Ti3N2 (space group R-3c), on the lattice of Zr3N2 | r2SCAN | theoretical VBM–CBM gap: 0.00 eV
SrSnO3 (space group Imma), +2% biaxial strain in the (100) plane, other dimensions held | r2SCAN | photon energy at which the absorption coefficient reaches 10 μm⁻¹: 3.562 eV | R(589 nm): 12.52 % | n(589 nm): 2.095 | extinction coefficient k at 589 nm: 0.000 | n(193 nm): 2.326 | extinction coefficient k at 193 nm: 0.447
Ca$_2$O$_8$Si$_3$ (space group C2/m, monoclinic), -1% biaxial strain in the (001) plane | PBEsol | photon energy at which the absorption coefficient reaches 10 μm⁻¹: 6.260 eV | R(589 nm): 9.122 % | n(589 nm): 1.865 | extinction coefficient k at 589 nm: 0.000 | n(193 nm): 2.210 | extinction coefficient k at 193 nm: 0.171
Y2FeC2 (space group C2/m), spins alternating (100) planes | TM | N(E) within ~0.2 eV of E$_F$: 0.609 states/eV per atom | largest local spin magnetic moment μ$_{spin}$: 1.170 Bohr magnetons
Rb2CaH4 (space group I4/mmm) | HSE06 | theoretical E$_g$^dir: 4.431 eV | reciprocal of the direction-averaged inverse hole effective mass: 1.513 m_0
AlCu$_4$Mg$_3$ (space group I4/mmm, tetragonal) | SG4 | N(E) within ~0.2 eV of E$_F$: 0.239 states/eV per atom
silane (SiH$_4$) (space group I$\bar{4}$3m, cubic) | rev-vdW-DF2 (remark: doubtful: two programs disagree under rev-vdW-DF2) | average volume per atom: 13.2 Å³/atom
Na2LiSbS4 (space group C2) | r2SCAN | m$_e$*: 0.76 m_0
Ir$_3$Mo$_2$Zn (space group P4/mmm, tetragonal) | PBEsol | theoretical VBM–CBM gap: 0.00 eV
Li$_{10}$O$_9$Zn$_4$ (space group P4$_2$/nmc, tetragonal), +1.5% biaxial strain in the (001) plane | PET-OMat-S (machine-learned potential) | strain energy per atom: 2.481 meV per atom | average in-plane stress (σ$_{xx}$ + σ$_{yy}$)/2 (tensile > 0): 2.659 GPa
LuNi$_2$O$_6$Ta (space group R3, rhombohedral) | PBEsol (remark: doubtful) | reciprocal of the direction-averaged inverse hole effective mass: 3.561 m_0
Ba$_2$BiO$_6$P (space group Fm$\bar{3}$m, cubic) | PBEsol | low-frequency dielectric constant: 49.1
Mo3WTe8 (space group Imm2), -1.6% uniaxial strain along [100] | LDA | strain energy per atom: 2.723 meV per atom | uniaxial normal stress (compression negative): -2.267 GPa
C$_4$Ti$_3$W$_3$ (space group P3m1, trigonal) | LDA | theoretical VBM–CBM gap: 0.00 eV
cesium hexafluoroosmate(V) (CsOsF$_6$) (space group R$\bar{3}$m, rhombohedral), +1% uniaxial strain along [1-100], other dimensions held | HSE06 (remark: doubtful: two programs disagree under PBEsol) | reciprocal of the direction-averaged inverse hole effective mass: 8.671 m_0
CKNS (space group Pbcm, orthorhombic) | PBEsol | longest N–neighbour distance in the first coordination sphere: 1.193 Å
Ga$_6$Hf$_5$ (space group Cmmm, orthorhombic) | PET-MAD-S 1.6 (machine-learned potential) | formation energy: -0.53 eV per atom
Mo$_5$Nb$_6$Pt (space group Immm, orthorhombic) | SOGGA11 | theoretical VBM–CBM gap: 0.00 eV
cubic MoO$_3$Pb | WC (remark: doubtful: it includes the strain energy of another functional's geometry) | formation energy: -1.62 eV per atom
FrK$_2$NbO$_4$ (space group I$\bar{4}$2m, tetragonal), +1.5% shear strain between [110] and [001] | rVV10 | theoretical VBM–CBM gap: 3.30 eV
AlPd$_2$Y (space group P6$_3$/mmc, hexagonal) | r²SCAN-L | N(E) within ~0.2 eV of E$_F$: 0.575 states/eV per atom
PtS$_6$SnZr (space group P3m1, trigonal) | r²SCAN+D3(BJ) | average volume per atom: 21.3 Å³/atom
Br$_3$C$_3$N$_3$ (space group C2/c, monoclinic), on the lattice of C3Cl3N3 | HSE06+D3(BJ) | theoretical VBM–CBM gap: 4.57 eV
Br$_2$Li$_4$O (space group I4/mmm, tetragonal) | r²SCANh | theoretical VBM–CBM gap: 6.20 eV
C7H5Br2NO2 (space group P-1), at 2 GPa | rVV10 | theoretical E$_g$^dir: 2.607 eV
Nb5Ir (space group Cmmm) | r2SCAN | a-axis length: 4.569 Å | unit-cell parameter b: 9.812 Å | lattice parameter c: 4.594 Å | density: 10.59 g cm⁻³ | mean nearest-neighbor separation: 2.797 Å | d$_{min}$(Nb–first shell): 2.793 Å
Al$_2$B$_3$Ga$_2$P$_7$ (space group R3m, rhombohedral) | MACE-MPA-0 (machine-learned potential) | formation energy: -0.22 eV per atom
C40 chromium disilicide, -1% uniaxial strain along [11-20] | r2SCAN | average volume per atom: 11.5 Å³/atom [experimental value: unstrained CrSi2 (P6422): volume 12.02 Å³/atom (diffraction)]
Ca$_4$SSe$_3$ (space group Cmmm, orthorhombic) | r2SCAN | density: 3.498 g cm⁻³ | mean nearest-neighbor separation: 2.925 Å | a-axis length: 8.323 Å | unit-cell parameter b: 11.77 Å | lattice parameter c: 4.161 Å | average distance from the Ca site to its 6 nearest neighbors: 2.943 Å
As$_3$BGa$_3$N (space group Cm, monoclinic) | r2SCAN | a-axis length: 12.05 Å | unit-cell parameter b: 3.688 Å | lattice parameter c: 6.430 Å | density: 5.402 g cm⁻³ | mean nearest-neighbor separation: 2.043 Å | lattice angle β of the conventional cell: 99.32 degrees
C$_6$TiW$_3$Zr$_2$ (space group P4mm, tetragonal) | SG4 | theoretical VBM–CBM gap: 0.00 eV
As$_4$B$_3$Ga$_2$N (space group R3m, rhombohedral) | r²SCAN-L | theoretical VBM–CBM gap: 0.00 eV